Simulation summary

Ru4PtNi (space group Cm) (Cm order with 50% unlike pairs) was studied in DFT-r2SCAN, where its E_form equals 0.10 eV/atom.
Within MS2, Re5 V3 (space group P4/mmm) (remark: doubtful: it includes the strain energy of another functional's geometry) is found to have an E_form of -0.26 eV/atom.
Within DFT-PBEsol, Ti2MoC2 (space group P-6m2) is found to have a volume per atom of 11.9 Å3/atom.
Te1 Ti2 (space group Cmcm) was studied in PET-OMat-S (machine-learned potential), where its E_form equals -0.39 eV/atom.
Within PET-OMat-S+D3(BJ) (machine-learned potential), NaBaZnSb (space group F-43m) (on the lattice of NaBaHgSb) is found to have a modulus of rigidity (Hill average) of 10.64 GPa, a Young's modulus (Voigt–Reuss–Hill average) of 27.79 GPa, a second-order elastic constant C11 of 40.20 GPa, a second-order elastic constant C12 of 15.61 GPa, a second-order elastic constant C44 of 9.66 GPa and a ν_VRH of 0.305.
Within DFT-r2SCAN, Tl2BaPtO4 (space group I-4m2) (on the lattice of K2BaPtO4) is found to have a nearest-neighbor distance averaged over all atoms of 2.238 angstrom and a mean first-shell distance at the Tl site of 2.736 angstrom.
Within SevenNet-l3i5 (machine-learned potential), Al4 As5 B2 P1 (space group P3m1) is found to have a bulk elastic modulus of 76 GPa.
Within PET-OMat-S (machine-learned potential), Al8 Cu3 Ir1 Ru4 (space group Amm2) is found to have a volume per atom of 13.5 Å3/atom.
Ca5Au4Mg (space group P4/mmm) (-2.4% uniaxial strain along [001]) was studied in DFT-r2SCAN, where its volume per atom equals 24.8 Å3/atom.
As1 Ni1 Zn1 (space group P4/nmm) was studied in DFT-r2SCAN, where its D_calc equals 7.686 g/cm3, its nearest-neighbor distance averaged over all atoms equals 2.450 angstrom, its a-axis lattice constant equals 3.941 angstrom, its cell length c equals 5.535 angstrom and its shortest Ni nearest-neighbor distance equals 2.438 angstrom.
Within LAK, Hg2 In1 Y2 (space group P4/mbm) (remark: doubtful: it includes the strain energy of another functional's geometry) is found to have an E_form of -0.28 eV/atom.
Within DFT-r2SCAN, Cl2 I2 K2 Mg1 (space group I4/mmm) (at 1.5 gigapascals) is found to have a bulk elastic modulus of 28 GPa.
O4 Sc1 W1 (space group Cmmm) was studied in DFT-PBEsol, where its Θ_D (elastic) equals 522.6 K.
Al1 Ga2 Lu1 Ni4 (space group R-3m) (ε_biax = +1% in the (10-10) plane) was studied in DFT-PBEsol, where its theoretical bandgap energy equals 0.00 eV.
Within DFT-r2SCAN, Mo1 N1 Ta1 (space group P4/nmm) (at 1.5 gigapascals) is found to have a volume per atom of 12.3 Å3/atom. Experimentally, Mo1 N1 Ta1 (P4/nmm) at ambient pressure has a volume of 12.34 Å³/atom (diffraction).
Within DFT (LDA), O6 Sr1 Te1 Zr1 (space group P312) (at 3 gigapascals) is found to have an electron band mass of 0.55 m0.
Al1 Y1 Zn1 (space group P6_3/mmc) (ε_biax = -3.6% in the (0001) plane) was studied in SG4, where its strain energy equals 27.51 meV atom⁻¹ and its direction-averaged in-plane stress σ_ip (positive for tension) equals -6.569 GPa.
Cl2 Cu1 (space group P2_1/c) was studied in PBEsol+SOC, where its theoretical bandgap energy equals 0.00 eV.
S4 Sb4 Si3 Sn1 (space group P1) was studied in TASK, where its theoretical bandgap energy equals 0.87 eV.
Al2 Co4 Ni1 Ru1 (space group Cmmm) was studied in DFT-PBEsol, where its net spin moment equals 0.41 μB/atom.
Bi1 Br6 In1 Na2 (space group R3) was studied in DFT (LDA), where its electron band mass equals 1.07 m0.
Within optPBE-vdW, C12H16Cl2CuN4O2 (space group P-1) (remark: doubtful: it includes the strain energy of another functional's geometry) is found to have an E_form of -0.23 eV/atom.
C16H4Cl4N4 (space group P-1) (at 1.5 gigapascals) was studied in r²SCAN+D3(BJ), where its volume per atom equals 11.3 Å3/atom. In experiments on C16H4Cl4N4 (P-1) at ambient pressure, the volume is 12.89 Å³/atom (296 K, diffraction).
Within DFT-r2SCAN, NaP3O8 (space group C2/m) is found to have a theoretical min. direct gap of 5.514 eV.